Simulation summary

GdNi3 [R-3m] | DFT-r2SCAN | magnetic moment: 1.64 μB per atom; vs expt.: saturation moment per atom = 1.637 μB
BaOSeZn [P6_3mc, No. 186] | r2SCAN+rVV10 | magnetic moment: 0.00 μB per atom
GeInSe [R-3m, No. 166] | vdW-DF-cx | magnetic moment: 0.00 μB per atom
CaMg2Sb2 [P-3m1, No. 164] | DFT-r2SCAN | magnetic moment: 0.00 μB per atom
Hg2MgSe3 [Imm2, No. 44] | r2SCAN+U | magnetic moment: 0.00 μB per atom
AlF6Na3 [Immm, No. 71] | DFT-r2SCAN | magnetic moment: 0.00 μB per atom
CsCuGd2Te4 [C2/m, No. 12] | DFT-r2SCAN (remark: the magnetic order is undecided) | magnetic moment: 0.29 μB per atom
Na6O6Te [R-3, No. 148] | DFT-r2SCAN | magnetic moment: 0.00 μB per atom
Ag2CuS4Sb [I-42m, No. 121] | DFT-r2SCAN | magnetic moment: 0.00 μB per atom
half-Heusler IrSbTi | DFT-r2SCAN | magnetic moment: 0.00 μB per atom
BaNiSn3 [I4mm, No. 107] | DFT-r2SCAN | magnetic moment: 0.00 μB per atom
Al2TeSe2 [Cc] | DFT-r2SCAN | magnetic moment: 0.00 μB per atom